r2SCANh predicts that triclinic Ta8Zn15HgN24 [P1, #1] has a calculated energy gap including spin-orbit interaction of 3.20 eV, a theoretical density of 8.05 g/cc and an energy above the lowest-energy combination of other phases of 45 meV/atom. r2SCAN+rVV10 gives monoclinic ScBa3Sb3 [P2_1/c, #14] a bulk modulus K of 31 GPa. DD-r2SCANH with spin-orbit coupling gives rhombohedral BeZn3S4 [R3m, #160] an excess of the smallest direct bandgap over the fundamental bandgap at the DD-r2SCANH level of 0.00 eV. DFT-r2SCAN predicts that orthorhombic Ni3Zr2 (0 1 0) [Cmcm, #63] (slab: large) has an Ead of H using r²SCAN of -0.87 eV. r2SCAN+rVV10 predicts that orthorhombic Zn2HgS3 (1 3 0) [Imm2, #44] has an E_surf of 0.69 J/m2. DFT-HSE06 predicts that orthorhombic AlCdCuTe3 [C222_1, #20] has an average volume per atom of 30.0 Å³ per atom. r2SCAN+rVV10 gives orthorhombic Cu2BaTe2 [Pnma, #62] an average volume per atom of 25.5 Å³ per atom. DFT-r2SCAN gives ScMnSi [P-62m] a rigidity modulus of 75 GPa and a modulus of elasticity in tension of 178 GPa. the study of doping limits (r2SCAN, against HSE06's band edges) predicts that zircon-type ScPO4 [I4_1/amd, #141] has a depth of the n-type pinning level below the bottom of the conduction band of 1.04 eV and an EF − EV at the p-type doping limit of 0.82 eV. DFT-HSE06 gives KLaTiO4 [P4/nmm] a calculated VBM–CBM gap of 4.13 eV. In experiments on KLaTiO4 (P4/nmm), the band gap is 4.09 eV (powder). DFT-PBEsol predicts that cubic Zn16Cu7Zr6 (1 0 0) [Fm-3m, #225] has a work function of 4.02 eV. DFT-r2SCAN gives trigonal Au6Ca2Sb (10-10) [P-3, #147] an E_surf of 0.74 J/m2.